Q: What does PBEsol give for tetragonal ZrRuCoSi₂ (I-4m2, No. 119)?
A: The elastic constant C33 is 340.5 GPa, the elastic constant C44 is 97.64 GPa, the Drude plasma energy (mean over directions) is 4.401 eV, the Drude plasma energy (in the basal plane) is 3.763 eV, the Drude plasma energy (along c) is 5.458 eV and the resistivity times mean free path, ρλ (mean over directions) is 13.37 10⁻¹⁶ Ω m².

Q: What does PBEsol give for rhombohedral LaYO₃ (R-3, No. 148)?
A: The volume is 16 Å³ per atom.

Task: estimate the r2SCAN result for cubic Mn₆InGaC₂ (Fm-3m, No. 225) (+2% strain along [001], no Poisson relaxation).
Answer: mean distance to the nearest neighbour 2.187 Å, shortest distance from C to its first shell of neighbours 2.012 Å and longest distance from C to its first shell of neighbours 2.053 Å

Q: What does r2SCAN give for MgZnSe2 (Pmc21)?
A: The lowest optical phonon at the zone centre (negative if imaginary) is 51.58 cm⁻¹, the mean lattice thermal conductivity at 300 K is 12.63 W/(m K) and the mean lattice thermal conductivity at 300 K with a single isotope of each element is 13.34 W/(m K).

Task: estimate the PBEsol+SOC result for monoclinic Cd₂MnI₅Cl (Cm, No. 8) (-3% uniaxial deformation along [100]).
Answer: largest spin moment on one atom 4.351 μB and largest orbital moment on one atom, in size 0.018 μB

Task: estimate the HSE06 result for Cs2Li3I5 (C2/m).
Answer: theoretical band gap 5.1 eV

Q: What does MACE-MPA-0 (machine-learned potential) give for tetragonal Co₄NiAu (P4/mmm, No. 123) (remark: without LO-TO splitting)?
A: The highest zone-center phonon is 219 cm⁻¹.

Measurements on Cu3Sn (Cmcm) find a volume of 14.29 Å³/atom (293 K, diffraction).
Q: What does MACE-MPA-0 (machine-learned potential) give for hexagonal Cu₃Sn (P6₃/mmc, No. 194)?
A: The volume is 15 Å³ per atom.